compound; symmetry; system; method; remark; result; experiment
intermetallic CaMgSn; Pnma, orthorhombic; -; r²SCAN; -; volume 27 A^3/atom; volume 26.68 Å³/atom (diffraction)
intermetallic CaPdAuZn; R3m, rhombohedral; -; r²SCAN; doubtful; ρλ product along [001] 20.28 10⁻¹⁶ Ω m²; -
ordered ZrS1.5Te0.5; Pmn2_1, orthorhombic; -; rVV10; -; "ρ 4.299 g/cm3; avg. NN distance rNN 2.639 Å; lattice parameter a 3.774 Å; lattice constant b 6.537 Å; cell length c 12.72 Å; mean distance between the zirconium site and the 6 closest atoms 2.677 Å"; -
Ti3NbCN3; Pmm2; -; GGA-PBEsol; -; E_form -1.5 eV/atom; -
intermetallic WPt2; I4/mmm, tetragonal; -; HSE; doubtful; average electron speed at the Fermi level 3.364 10⁵ m/s; -
intermetallic Zr2Nb2Zn; I4/mmm, tetragonal; -; r²SCAN; -; ρλ product along [001] 20.66 10⁻¹⁶ Ω m²; -
Pt2GaSi; P4/mmm; -; HSE; -; theoretical energy band gap 0.0 eV; -
Fe2Sr2OSe2F2; I4/mmm, tetragonal; at a pressure of 12 GPa; r²SCAN; -; "electronic DOS in a window of about ±0.2 eV centered on the Fermi energy 0.244 states/eV per atom; spin polarization ratio near the Fermi energy -87.33 %; largest on-site spin moment 3.389 μB"; -
intermetallic RuZn2Al6; P-62m, hexagonal; -; GGA-PBEsol; -; volume 15 A^3/atom; -
rubidium thallium chloride (Rb3TlCl4); I4/mmm, tetragonal; ε_biax = -1.5% in the (100) plane; GGA-PBEsol; -; volume 33 A^3/atom; -
intermetallic CaMgZn2Al; I-4m2, tetragonal; ε_biax = -1.5% in the (001) plane; r²SCAN; doubtful; total energy per atom referenced to zero strain 2.711 meV per atom; -
Ca3SnSe4; Pm-3m; -; r²SCAN; -; volume 27 A^3/atom; -
Cu2BaBP; I4mm, tetragonal; using the BaIr2BP cell parameters; HISS; -; theoretical energy band gap 0.0 eV; -
magnesium cadmium sulfide (MgCd5S6); Cm, monoclinic; ε_biax = -2.4% in the (010) plane; r²SCAN; -; static relative permittivity 8; -
L12 Au3Pt; -; -; HSE; -; softest optical mode frequency at q = 0 (negative if unstable) 92.28 1/cm; -
cesium lithium bismuth antimonide (Cs2Li4BiSb); Pmm2, orthorhombic; -; MACE-MPA-0 (machine-learned potential); -; volume 34 A^3/atom; -